Simulation summary

Calculations on Cu<sub>3</sub>VTe<sub>2</sub>Se<sub>2</sub> in Cmm2 with r2SCAN+rVV10 yield an E<sub>f</sub> of -0.41 eV atom⁻¹.

Calculations on BSe in R-3m with r2SCAN yield a DOS effective mass of electrons m<sub>de</sub> of 1.54 m₀, a hole density-of-states effective mass of 1.09 m₀, a minimum energy separation to the next conduction band for states near the CBM of 0.60 eV, a smallest principal value of the conduction-band effective mass tensor of 0.32 m₀, a m*<sub>e</sub> along the heaviest axis of 0.56 m₀ and a magnitude of the exchange splitting of the conduction band edge of 0.00 eV.

With r2SCAN, we obtain for U<sub>3</sub>Fe<sub>2</sub>Si<sub>7</sub> in Cmmm an incompressibility of 128 GPa.

Calculations on Co3FeS8 in R-3 with r2SCAN yield an E<sub>f</sub> of -0.46 eV atom⁻¹.

Calculations on Cd4ZnO5 in R3m with r2SCANh yield a calculated electronic band gap of 0.83 eV. Experiment gives Cd0.8Zn0.2O (alloy, Fm-3m) an optical gap of 2.52 eV (film, Optical gap).

With HSE06, we obtain for sulvanite Cu<sub>3</sub>TaTe<sub>4</sub> a calculated electronic band gap of 1.86 eV.

Calculations on BaLu<sub>2</sub>O<sub>4</sub> in Pnma with HSE06 yield a calculated electronic band gap of 4.70 eV.

With r2SCAN, we obtain for ScRuP (1 0 1) in Pnma a surface energy γ of 1.70 J m⁻².